Calculated properties

Crystal; Symmetry; Case; Theory; IP [eV]; expt.
BeF2; P-1; (010) surface; r2SCAN+rVV10; 8.68; -
half-Heusler AsIrTi; -; (110)-oriented surface; r2SCAN meta-GGA; 4.26; -
I2Sn; #164; (0001)-oriented surface; r2SCAN+rVV10; 5.98; I2Sn (C2/m): ionisation energy = 5.64 eV (film, UPS)
La2TiRuO6; P21/c; (11-2) surface; r2SCAN meta-GGA; 3.99; -
CrP4Si2; #160; (0001)-oriented surface; r2SCAN meta-GGA; 5.72; -
Al2Ge2O7; #15; (11-1)-oriented surface; r2SCAN meta-GGA; 8.10; -
wadeite-type O9Si3TiTl2; -; (10-10)-oriented surface; r2SCAN+rVV10; 6.33; -
BiCuRuS4; P21; (001) surface; r2SCAN+rVV10; 4.23; -
O5PTa; #62; (011)-oriented surface; r2SCAN meta-GGA; 9.45; -
BaCuNaSe2; #70; (013)-oriented surface; r2SCAN meta-GGA; 3.80; -
HfN4OTa2; #63; (001)-oriented surface; r2SCAN meta-GGA; 5.11; -
Ga2Ge2O7; C2/m; (132) surface; r2SCAN meta-GGA; 7.29; -